Simulation summary

Within evGW0@PBEsol, thortveitite (Sc2Si2O7) (C2/m) is found to have a calculated energy band gap of 7.95 eV.
C1 Ge1 Si8 (No. 160) was studied in DFT (r2SCAN), where its calculated energy band gap equals 0.00 eV.
Within DFT (PBEsol), Bi1 Mn2 (No. 129) (remark: not the ground state) is found to have a calculated energy band gap of 0.00 eV.
As measured, CuTaN2 (delafossite, R-3m) has a band gap of 1.5 eV (powder, diffuse reflectance). Within AM05+SOC, copper tantalum nitride (No. 123) is found to have a calculated energy band gap of 0.00 eV.
Within SCAN, I4 Li1 Na2 Tl1 (No. 65) (-1% biaxial strain in the (010) plane) is found to have a calculated energy band gap of 3.10 eV.
Within hybrid DFT (HSE06), Cu2 Mg1 Se1 Sn1 Te3 (No. 8) is found to have a calculated energy band gap of 0.94 eV.
Al1 Hg1 P1 Se1 (No. 160) was studied in hybrid DFT (HSE06), where its calculated energy band gap equals 1.38 eV.
Within hybrid DFT (HSE06), Co1 La3 Sn1 (No. 221) (-1.6% biaxial strain in the (111) plane) is found to have a calculated energy band gap of 0.00 eV.